{"formula": "copper(I) bromide-IV", "xc": "LDA", "average volume per atom [A^3/atom]": 19.9, "lab value": "CuBr (F-43m): volume = 23.09 Å³/atom (diffraction)"}
{"formula": "Cu₂Cl₃", "sg": "R3̄c", "xc": "PBEsol", "average volume per atom [A^3/atom]": 18.0}
{"formula": "SiO₂ (silica)", "sg": "P3₁21", "case": "(0001) in-plane biaxial strain of +1.2%", "xc": "LDA", "average volume per atom [A^3/atom]": 12.6, "lab value": "unstrained SiO2 (P3121): volume = 12.58 Å³/atom (diffraction)"}
{"formula": "Ti₄Co₇Ge₃Si₃", "sg": "R3m", "case": "under 2 GPa", "xc": "MACE-MPA-0 (machine-learned potential)", "average volume per atom [A^3/atom]": 12.6}
{"formula": "GaAlO3", "sg": "R-3", "case": "-1.6% biaxial strain in the (0001) plane", "xc": "PET-MAD-S 1.6+D3(BJ) (machine-learned potential)", "average volume per atom [A^3/atom]": 8.8}
{"formula": "SnGe₃SeSTe₂", "sg": "Pm", "xc": "PET-OMat-S (machine-learned potential)", "average volume per atom [A^3/atom]": 27.1}
{"formula": "Cd₂ZnS₃", "sg": "Imm2", "xc": "Stillinger-Weber (force field)", "average volume per atom [A^3/atom]": 23.0}
{"formula": "WSSe", "sg": "R3m", "xc": "PBE+D3(BJ)", "average volume per atom [A^3/atom]": 18.5}
{"formula": "CrVO4-type PVO4", "sg": "Cmcm", "case": "spins ferromagnetic", "xc": "PBEsol", "average volume per atom [A^3/atom]": 10.6, "lab value": "PVO4 (Cmcm): volume = 10.65 Å³/atom (diffraction)"}
{"formula": "CdFeNbO5", "sg": "C2/c", "xc": "PBE+U", "average volume per atom [A^3/atom]": 13.7}
{"formula": "KAg₂PS₄", "sg": "I4̄2m", "case": "under 2 GPa", "xc": "PET-MAD-S 1.6 (machine-learned potential)", "average volume per atom [A^3/atom]": 21.5, "lab value": "KAg2PS4 (I-42m) at ambient pressure: volume = 22.56 Å³/atom (diffraction)"}
{"formula": "hcp Ag", "sg": "P63/mmc", "case": "started as hcp", "xc": "SCC-DFTB (tight binding)", "average volume per atom [A^3/atom]": 19.3, "lab value": "volume = 17.81 Å³/atom (diffraction)"}
{"formula": "TlGaSeTe", "sg": "P42/mcm", "xc": "PBEsol", "average volume per atom [A^3/atom]": 27.5}
{"formula": "Mg₅ZnO₆", "sg": "P31m", "case": "under 10 GPa", "xc": "rigid-ion Morse (force field)", "average volume per atom [A^3/atom]": 10.5}
{"formula": "CuNi₃Sn₂Bi", "sg": "Cm", "case": "+2% uniaxial strain parallel to [001]", "xc": "PBE", "average volume per atom [A^3/atom]": 17.9}
{"formula": "Zr2Ti2Ge3Si5", "sg": "C2", "xc": "PET-OMat-S (machine-learned potential)", "average volume per atom [A^3/atom]": 16.2}
{"formula": "Pt₃Zn₃Sn₂", "sg": "Pm", "xc": "PBE", "average volume per atom [A^3/atom]": 19.0}
{"formula": "cubic STO", "xc": "RPBE", "average volume per atom [A^3/atom]": 12.6, "lab value": "volume = 11.85 Å³/atom (diffraction)"}
{"formula": "NaTlZn2F6", "sg": "Pmm2", "case": "at 7.5 GPa", "xc": "PBE", "average volume per atom [A^3/atom]": 12.9}
{"formula": "ZrGeTe", "sg": "P4/nmm", "xc": "PBE", "average volume per atom [A^3/atom]": 22.0, "lab value": "volume = 21.42 Å³/atom (diffraction)"}
{"formula": "Zn₄InScO₇", "sg": "P6₃/mmc", "xc": "PBE", "average volume per atom [A^3/atom]": 12.8}
{"formula": "TiTaGe₂Si₂", "sg": "F222", "xc": "PET-OMAD-S (machine-learned potential)", "average volume per atom [A^3/atom]": 14.8}
{"formula": "Pt (platinum)", "xc": "LDA", "average volume per atom [A^3/atom]": 14.7, "lab value": "volume = 15.08 Å³/atom (diffraction)"}
{"formula": "Al2AsSb", "sg": "P-4m2", "case": "-2% uniaxial strain along [110]", "xc": "PET-MAD-S 1.6 (machine-learned potential)", "average volume per atom [A^3/atom]": 26.0}
{"formula": "tetragonal potassium hexabromostannate", "case": "-1% uniaxial strain parallel to [100]", "xc": "MACE-MPA-0 (machine-learned potential)", "average volume per atom [A^3/atom]": 36.1}
{"formula": "MgZn₄O₅", "sg": "R3m", "case": "(0001) in-plane biaxial strain of -1.5%", "xc": "MACE-MPA-0 (machine-learned potential)", "average volume per atom [A^3/atom]": 12.2}
{"formula": "ZnSiN₂ (zinc silicon nitride)", "sg": "P3m1", "case": "-1% uniaxial strain parallel to [0001]", "xc": "PET-MAD-S 1.6 (machine-learned potential)", "average volume per atom [A^3/atom]": 10.4}
{"formula": "Sn3SiO8", "sg": "Cmmm", "case": "+3% uniaxial strain along [001]", "xc": "SevenNet-0 (machine-learned potential)", "average volume per atom [A^3/atom]": 11.5}
{"formula": "TiRh3", "sg": "Pm-3m", "xc": "MACE-MPA-0 (machine-learned potential)", "average volume per atom [A^3/atom]": 14.4, "lab value": "volume = 13.96 Å³/atom (diffraction)"}
{"formula": "LuAlO₃ (LuAP)", "sg": "Imma", "xc": "PBEsol", "average volume per atom [A^3/atom]": 10.0}
{"formula": "ScGaO3", "sg": "R3c", "xc": "PBE", "average volume per atom [A^3/atom]": 11.0}
{"formula": "LiMg2Ga", "sg": "Fm-3m", "xc": "PBE", "average volume per atom [A^3/atom]": 18.5, "lab value": "volume = 17.72 Å³/atom (diffraction)"}